MgS (F-43m) by r²SCAN+rVV10 (remark: without LO-TO splitting) → highest zone-center phonon frequency 340 cm-1; vs experiment: MgS (Fm-3m): highest zone-centre phonon = 240 cm⁻¹ (infrared spectroscopy)
Ga6 S7 (P3m1) by r²SCAN → formation energy -0.76 eV/atom
Au2 Br1 Cl5 Cs2 (I4mm) by HSE → theoretical least direct gap 1.09 eV
Sn1 Te1 Th2 (R-3m) by anisotropic Eliashberg theory in PBEsol → superconducting temperature by anisotropic Eliashberg theory 0.0 K